Computed values

We ran DFT (r2SCAN) on HfPt2 in #63 and found that its bulk elastic modulus is 216 GPa. When Li2Mn2O12P3 in #14 is calculated with r²SCAN+U, the bulk elastic modulus is 71 GPa. When Al4Cu2LaSi in #25 is calculated with r²SCAN+rVV10, the bulk elastic modulus is 96 GPa. We ran DFT (r2SCAN) on matlockite-type strontium chloride fluoride in #129 and found that its bulk elastic modulus is 54 GPa. Experimentally, it has a bulk modulus of 53.7 GPa. We ran DFT (r2SCAN) on Ca3LaP3 in #161 and found that its bulk elastic modulus is 53 GPa. When CrF6In3 in #31 is calculated with r²SCAN+U, the bulk elastic modulus is 20 GPa. We ran DFT (r2SCAN) on Mn5Si in #12 and found that its bulk elastic modulus is 114 GPa. When Heusler Co2ZrSn in Fm-3m is calculated with DFT (r2SCAN), the bulk elastic modulus is 162 GPa.